hexagonal Al2Ta [P6/mmm] by PBEsol → ρ 8.149 g cm⁻³, mean distance to the closest neighbouring atom 2.642 angstrom, unit-cell parameter a 4.474 angstrom, lattice constant c 2.761 angstrom, avg. NN distance at the Ta site (14 neighbors) 2.905 angstrom
PbMgS2 [P3m1] by r2SCAN → ρ 4.359 g cm⁻³, mean distance to the closest neighbouring atom 2.544 angstrom, unit-cell parameter a 4.081 angstrom, lattice constant c 7.809 angstrom, avg. NN distance at the Mg site (4 neighbors) 2.470 angstrom
tetragonal AsCo8Sb3 [P4mm] by PBEsol → ρ 9.448 g cm⁻³, mean distance to the closest neighbouring atom 2.445 angstrom, unit-cell parameter a 3.684 angstrom, lattice constant c 11.81 angstrom, mean first-shell distance at the Co site 2.547 angstrom
tetragonal BiK2NbO6 [P4/mmm] by PBEsol → ρ 5.791 g cm⁻³, mean distance to the closest neighbouring atom 2.176 angstrom, unit-cell parameter a 4.088 angstrom, lattice constant c 8.170 angstrom, avg. NN distance at the Bi site (6 neighbors) 2.075 angstrom
cubic GeMgNi2 [Fm-3m] by PBEsol → ρ 7.175 g cm⁻³, mean distance to the closest neighbouring atom 2.526 angstrom, unit-cell parameter a 5.832 angstrom, avg. NN distance at the Ge site (8 neighbors) 2.526 angstrom
cubic Br6Cs2Se [Fm-3m] by PBE → ρ 3.969 g cm⁻³, mean distance to the closest neighbouring atom 2.909 angstrom, unit-cell parameter a 11.13 angstrom, avg. NN distance at the Cs site (12 neighbors) 3.939 angstrom
β-ErH2 by PBEsol → ρ 8.245 g cm⁻³, mean distance to the closest neighbouring atom 2.229 angstrom, unit-cell parameter a 5.147 angstrom, avg. NN distance at the Er site (8 neighbors) 2.229 angstrom; vs experiment: density 8.36 g/cm³ (fluorite), a = 5.123 Å
MoW2NbC4 [Pmm2] by PBEsol → ρ 11.94 g cm⁻³, mean distance to the closest neighbouring atom 2.179 angstrom, unit-cell parameter a 2.919 angstrom, lattice parameter b 5.670 angstrom, lattice constant c 5.082 angstrom, avg. NN distance at the Mo site (6 neighbors) 2.195 angstrom
Nb3Pt3SnGeSi2 [Pm] by r2SCAN → ρ 10.55 g cm⁻³, mean distance to the closest neighbouring atom 2.518 angstrom, unit-cell parameter a 6.605 angstrom, lattice parameter b 3.921 angstrom, lattice constant c 6.794 angstrom, conventional unit-cell parameter β 95.96 °
hexagonal K5NaSe3 [P-62m] by PBEsol → ρ 2.364 g cm⁻³, mean distance to the closest neighbouring atom 3.055 angstrom, unit-cell parameter a 8.875 angstrom, mean first-shell distance at the K site 3.411 angstrom
Pt5Te4 [P21/c] by r2SCAN → ρ 12.56 g cm⁻³, mean distance to the closest neighbouring atom 2.579 angstrom, unit-cell parameter a 6.935 angstrom, lattice parameter b 4.923 angstrom, lattice constant c 11.76 angstrom, conventional unit-cell parameter β 101.8 °
trigonal Co2NiSi6 [P-3m1] by r2SCAN → ρ 5.053 g cm⁻³, mean distance to the closest neighbouring atom 2.284 angstrom, unit-cell parameter a 3.773 angstrom, lattice constant c 9.199 angstrom, avg. NN distance at the Ni site (8 neighbors) 2.329 angstrom
PtIr3GeSi3 [Pm] by PBEsol → ρ 13.18 g cm⁻³, mean distance to the closest neighbouring atom 2.416 angstrom, unit-cell parameter a 5.492 angstrom, lattice parameter b 3.453 angstrom, lattice constant c 6.172 angstrom, conventional unit-cell parameter β 90.43 °
NaLiFe2Sb2 [P4mm] by PBEsol → ρ 5.360 g cm⁻³, mean distance to the closest neighbouring atom 2.704 angstrom, unit-cell parameter a 3.764 angstrom, lattice constant c 8.422 angstrom, avg. NN distance at the Sb site (4 neighbors) 2.607 angstrom
rock-salt CsCl [Fm-3m] by PBEsol → ρ 3.404 g cm⁻³, mean distance to the closest neighbouring atom 3.450 angstrom, unit-cell parameter a 6.900 angstrom, avg. NN distance at the Cs site (6 neighbors) 3.450 angstrom; vs experiment: density 3.23 g/cm³ (halite type, high-temperature phase), a = 7.11 Å (β (B1, rock-salt), high-temperature phase, above 730 K)
orthorhombic B2Ga2N3Sb [Amm2] by PBE → ρ 2.949 g cm⁻³, mean distance to the closest neighbouring atom 1.669 angstrom, unit-cell parameter a 2.820 angstrom, lattice parameter b 7.560 angstrom, lattice constant c 17.16 angstrom, avg. NN distance at the Ga site (2 neighbors) 1.883 angstrom